Calculated properties

When hexagonal hafnium diboride is calculated with r2SCAN, the V/N is 10 Å^3/atom. Measurements on HfB2 (P6/mmm) find a volume of 9.90 Å³/atom (diffraction).

We ran r2SCAN on cubic NaAg3SnTe4 (P-43m, No. 215) and found that its V/N is 35 Å^3/atom.

We ran vdW-DF3-opt1 on tetragonal Ta2Si (ditantalum silicide) (I4/mcm, No. 140) (+2.4% [110] uniaxial strain) and found that its V/N is 16 Å^3/atom.

We ran PBEsol on CoSn4 (Ccce) and found that its V/N is 22 Å^3/atom.

When rhombohedral VS2 (vanadium(IV) sulfide) (R3m, No. 160) (pressure: 0.5 GPa) is calculated with r²SCAN+D3(BJ), the V/N is 17 Å^3/atom.

We ran PBEsol on orthorhombic ordered Hf0.75Zr0.25O2 (Amm2, No. 38) and found that its V/N is 11 Å^3/atom.

We ran SevenNet-l3i5 (machine-learned potential) on tetragonal Sc5Ag4In (P4/mmm, No. 123) (ε_biax = +0.75% in the (001) plane) and found that its V/N is 21 Å^3/atom.

When Pb2STe (Fddd) (I41/amd order) is calculated with PET-OMat-S (machine-learned potential), the V/N is 31 Å^3/atom.

We ran PBEsol on Zr3TiHf2Ge4 (Amm2) and found that its V/N is 18 Å^3/atom.

We ran PBEsol+D3 on orthorhombic B3AlSb4 (Amm2, No. 38) and found that its V/N is 20 Å^3/atom.

We ran PBEsol on IrCo2Ni2Si10 (R3m) and found that its V/N is 13 Å^3/atom.

When tetragonal ordered Si0.125Ge0.875 (P-4m2, No. 115) (pressure: 4.5 GPa) is calculated with Tersoff (force field), the V/N is 21 Å^3/atom.

We ran r2SCAN on orthorhombic TiSi2O6 (C222, No. 21) and found that its V/N is 16 Å^3/atom.

We ran PBEsol on monoclinic NiPd2Sn4 (Cm, No. 8) (ε_biax = -1.5% in the (010) plane) and found that its V/N is 19 Å^3/atom.

When monoclinic Si2CO6 (C2, No. 5) (ε_biax = +0.5% in the (001) plane) is calculated with r²SCAN+D3(BJ), the V/N is 10 Å^3/atom.

When tetragonal Y2NiZn (P4/mmm, No. 123) is calculated with r²SCAN+rVV10, the V/N is 21 Å^3/atom.